First-principles data

r²SCAN+D4 gives monoclinic CuF2 a Cu spin moment of 0.74 Bohr magnetons. In experiments on it, the ordered moment is 0.75 μB (monoclinic distorted rutile, for Cu, neutron powder diffraction).